## CuLi (space group #221)
PBEsol results
mean atomic volume: 12.1 Å3/atom

## MgPb$_2$S$_2$Se (space group #71)
HSE06 results
mean atomic volume: 24.4 Å3/atom

## BeHgCd$_2$S$_4$ (space group #160)
r2SCAN-L results
mean atomic volume: 22.8 Å3/atom

## NbZnPt2 (space group P4/mmm)
TM results
mean atomic volume: 15.2 Å3/atom

## CdHg3STe3 (space group Amm2)
PBEsol results
mean atomic volume: 31.9 Å3/atom

## c-Zr$_3$N$_4$
LDA results
mean atomic volume: 10.6 Å3/atom
expt.: volume 10.94 Å³/atom (diffraction)

## Sr2CrNbO6 (space group C2/m), +3% uniaxial strain along [010]
PET-OMat-S+D3(BJ) (machine-learned potential) results
remark: not the ground state
mean atomic volume: 12.7 Å3/atom

## ordered Mg$_{0.5}$Zn$_{0.5}$S (space group #160)
TM results
mean atomic volume: 20.8 Å3/atom

## ordered ZnGePSb$_{0.5}$As$_{0.5}$ (space group #1), ε$_{biax}$ = +1.6% in the (001) plane
HSE06 results
mean atomic volume: 23.1 Å3/atom

## Y$_2$S$_2$Te (space group #71)
PBEsol results
mean atomic volume: 29.1 Å3/atom

## Ta2VC2 (space group R-3m)
HSE06 results
mean atomic volume: 11.7 Å3/atom

## ordered In$_{0.25}$Ga$_{0.25}$Al$_{0.5}$P (space group #38)
LDA results
mean atomic volume: 21.0 Å3/atom